Computed values

Task: estimate the vdW-DF-C09 result for Ag₂Cd₂LaP₄Sc in P3m1, no. 156 (remark: doubtful: it includes the strain energy of another functional's geometry).
Answer: ΔE_f -0.61 eV atom⁻¹

Task: estimate the HSE06 result for AsCs₂F₆K in Fm3̄m, no. 225.
Answer: calculated lowest direct band-gap energy E_dir 6.007 eV

Task: estimate the TASK result for K4Te3Se in Pm (remark: doubtful).
Answer: electron effective mass 1.42 m₀

Q: What does HSE06 give for Pb₄SSe₂Te in F222, no. 22 ((110) in-plane biaxial strain of +1.5%)?
A: The cell volume per atom is 30.7 Å³ per atom.

Task: estimate the r²SCAN result for AlCFe₂Pt in P4/mmm, no. 123.
Answer: N(E) within ~0.2 eV of E_F 0.512 states/eV per atom, spin polarization P close to the Fermi level -29.41 % and largest local spin magnetic moment μ_spin 2.314 μB

Q: What does r²SCAN give for tungstia in R3̄c, no. 167?
A: The density is 7.324 g/cm³, the average nearest-neighbor distance is 1.906 Å, the length of lattice vector a is 5.254 Å and the ⟨d⟩ from the W site to its 6 NNs is 1.906 Å.
Measurements on WO3 (P21/c) find a density of 7.16 g/cm³ (specific gravity).

Task: estimate the PET-OMat-S (machine-learned potential) result for Zr4P in Pm-3m.
Answer: ΔE_f -0.32 eV atom⁻¹

Q: What does PBEsol give for Mn₃Pt₅ in P4/mmm, no. 123 (remark: not the ground state)?
A: The N(E) within ~0.2 eV of E_F is 0.958 states/eV per atom, the spin polarization P close to the Fermi level is 32.68 %, the shear modulus (VRH average) is 70.58 GPa, the isotropic Young's modulus in the Voigt–Reuss–Hill (VRH) scheme is 189.5 GPa, the C11 is 327.8 GPa and the C12 is 89.43 GPa.

Task: estimate the mBEEF result for CsMg3CdP3 in Pmm2.
Answer: ΔE_f -0.67 eV atom⁻¹

Task: estimate the PBEsol result for BaO₉Zr₄ in Pmmn, no. 59.
Answer: ΔE_f -3.41 eV atom⁻¹

Q: What does r²SCAN give for Si₃Sn₄ in R3m, no. 160 ((0001) in-plane biaxial strain of -1%)?
A: The N(E) within ~0.4 eV of E_F is 0.113 states/eV per atom, the total energy per atom referenced to zero strain is 2.278 meV atom⁻¹ and the average of the two in-plane principal stresses (tension taken as positive) is -1.295 GPa.

Task: estimate the HSE06 result for AuCu₃InPd in P3m1, no. 156.
Answer: ΔE_f -0.19 eV atom⁻¹

Q: What does HSE06 give for CdSeTeZn in R3m, no. 160?
A: The cell volume per atom is 29.0 Å³ per atom.

Task: estimate the PET-MAD-S 1.6 (machine-learned potential) result for Ca₄SeTe₃ in Cmmm, no. 65.
Answer: bulk elastic modulus 42 GPa

Q: What does HSE06 give for FH₄Na₅ in R3̄m, no. 166 ((0001) in-plane biaxial strain of +0.5%)?
A: The calculated band-gap energy is 4.76 eV.

Task: estimate the WC result for CN₃Ti₄ in Cmmm, no. 65.
Answer: N(E) within ~0.2 eV of E_F 0.373 states/eV per atom

Q: What does M08-SO give for AgAlO2 in Pna21?
A: The calculated band-gap energy is 5.10 eV.
Experiment gives it a band gap of 2.83 eV.

Task: estimate the LDA result for Ni3Cu5 in P4mm (+2% uniaxial strain along [110], other dimensions held).
Answer: N(E) within ~0.2 eV of E_F 0.953 states/eV per atom

Task: estimate the LDA result for C2H4N2O2 in P21/c (at 3 GPa).
Answer: electron effective mass 1.24 m₀

Task: estimate the PBEsol result for As₂Sc₃Se in P3̄m1, no. 164.
Answer: cell volume per atom 19.8 Å³ per atom

Q: What does PBEsol give for Ag₃Se₄Zr in Pc, no. 7?
A: The ΔE_f is -0.36 eV atom⁻¹.

Q: What does r²SCAN-L give for thortveitite-type indium digermanate in C2/m, no. 12 (under +1.5% shear between [001] and [010])?
A: The electron effective mass is 0.25 m₀.

Q: What does PBE0 give for S₂Sb in C2/m, no. 12?
A: The calculated lowest direct band-gap energy E_dir is 2.087 eV.

Task: estimate the PBEsol result for AlNi₉Sn₂ in P4/mmm, no. 123.
Answer: cell volume per atom 11.9 Å³ per atom

Q: What does PET-OMat-S (machine-learned potential) give for RuSi₃Zr₃ in C2/m, no. 12?
A: The bulk elastic modulus is 152 GPa.

Task: estimate the r²SCAN+D3(BJ) result for As₇BiSe₁₂ in Pm, no. 6.
Answer: ΔE_f -0.13 eV atom⁻¹

Q: What does r²SCAN+rVV10 give for S₄SnW in R3m, no. 160 (remark: doubtful: the gap is so narrow that the bands may be inverted)?
A: The electron effective mass is 0.39 m₀.

Task: estimate the PBEsol result for RbNaZnTe2 in C2/c.
Answer: electron effective mass 0.19 m₀

Q: What does PBEsol give for AlGa₂In₃P₃Sb₃ in P31m, no. 157?
A: The ΔE_f is -0.16 eV atom⁻¹.

Task: estimate the r²SCAN result for Al₃AsN₂ in I4̄m2, no. 119 ((001) in-plane biaxial strain of +1.5%).
Answer: perpendicular strain ε_⊥ along the (001) normal -2.221 %

Q: What does r²SCAN+D3(BJ) give for C2F4 in P21/c (at 4 GPa)?
A: The calculated lowest direct band-gap energy E_dir is 5.695 eV.

Task: estimate the LDA result for Hf₄Se₈Te₂Ti in P3m1, no. 156 (remark: doubtful: it includes the strain energy of another functional's geometry).
Answer: ΔE_f -1.16 eV atom⁻¹